Calculated properties

Crystal; Space group; Case; Method; Computed band gap [eV]; experimental value
L12 PtPd3; -; -2% (001) biaxial strain; SCAN; 0.00; -
Cs3RbS2; P-4m2, tetragonal; P = 0.5 GPa; HSEsol; 2.77; -
BaO; P63/mmc, hexagonal; P = 6 GPa; PBEsol+D3(BJ); 2.07; BaO (NaCl structure, Fm-3m) at ambient pressure: band gap = 3.98 eV (2 K, direct, at X)
HfZr2TiO8; P-42m; -1% biaxial strain in the (100) plane; HSE06; 5.13; -
SrO2; Cmcm, orthorhombic; -1% (001) biaxial strain; DD-RSH-CAM; 7.24; -
Sc2S3; R-3c, rhombohedral; +1.6% (11-20) biaxial strain; RS-DDH; 2.51; unstrained Sc2S3 (Fddd): band gap = 2.53 eV (powder, diffuse reflection spectroscopy)
PtTe2; P-3m1; -0.8% biaxial strain in the (0001) plane; HSE06; 0.00; PtTe2 (layered 1T, P-3m1): band gap = 0.5 eV (monolayer, scanning tunneling spectroscopy)
Pb5SnTe6; C2/m, monoclinic; +2.25% biaxial strain in (100), no Poisson relaxation; HSE06; 0.95; -